With LAK, we obtain for Ta2SiGe (space group Pmmm) a volume of 16.6 A^3/atom.

Calculations on SiP (space group C2/m) (on the lattice of GeP) with LAK yield a calculated VBM–CBM gap of 1.10 eV. Measurements on unstrained SiP (Cmc21) find a band gap of 1.71 eV.

With DFT (PBEsol), we obtain for TiNiSi (space group F-43m) (remark: doubtful) a mean clamped-ion dielectric constant of 21.31 and a n_avg (long-wavelength limit, mean over directions) of 4.617.

Calculations on Na3Ba3BiP2 (space group P-6) with HSE06@PBE yield a calculated direct gap Eg,dir of 1.114 eV.

With DFT (PBEsol), we obtain for Fe6SnGe2Si3 (space group P3m1) (+1.2% uniaxial strain along [0001]) a N(E) within ~0.4 eV of EF of 0.862 states/eV per atom, a spin polarization near the Fermi level of -59.20 %, a maximum site-projected spin moment of 1.198 Bohr magnetons, a strain energy Es of 1.174 meV atom⁻¹ and an applied uniaxial stress (σ > 0 for tension) of 2.461 GPa.

Calculations on LaTi3Si4 (space group Pm) (-3.6% equibiaxial strain in (010)) with revTPSS yield a N(E) within ~0.2 eV of EF of 0.590 states/eV per atom.

With PBE+D3(BJ), we obtain for ordered Mg0.2Zn0.8O (space group P6_3mc) a calculated direct gap Eg,dir of 1.094 eV. In the lab, Mg0.2Zn0.8O (wurtzite, P63mc) shows a band gap of 3.58 eV (film, 300 K, UV-Vis transmittance and reflectance).

With SevenNet-0 (machine-learned potential), we obtain for ordered AlAs0.75Sb0.25 (space group R3m) (4 GPa) a volume of 23.6 A^3/atom.

With DFT (PBEsol), we obtain for SnSi2 (space group C2/m) (-1% uniaxial strain along [001]) a volume of 23.8 A^3/atom.

With MACE-MPA-0 (machine-learned potential), we obtain for MnFeCo (space group Fmm2) a volume of 11.2 A^3/atom.

Calculations on SiO2 (space group Fd-3m) with B3LYP yield a calculated direct gap Eg,dir of 7.297 eV. In the lab, SiO2 (P42/mnm) shows an optical gap of 8.75 eV (single crystal, 290 K, optical absorption threshold).

Calculations on Mg6ZnS7 (space group R-3m) with DFT (PBEsol) yield a minimum optical phonon frequency ω_min at the Γ point (imaginary modes negative) of 61.50 cm-1.